Computed values

## orthorhombic intermetallic TaIr3 in #59
OFR2 results
average volume per atom: 14.8 Å³ per atom
measured: TaIr3 (Pm-3m): volume 14.67 Å³/atom (diffraction)

## trigonal BFe6N2 in #162, at 15 GPa
MACE-MPA-0 (machine-learned potential) results
average volume per atom: 9.2 Å³ per atom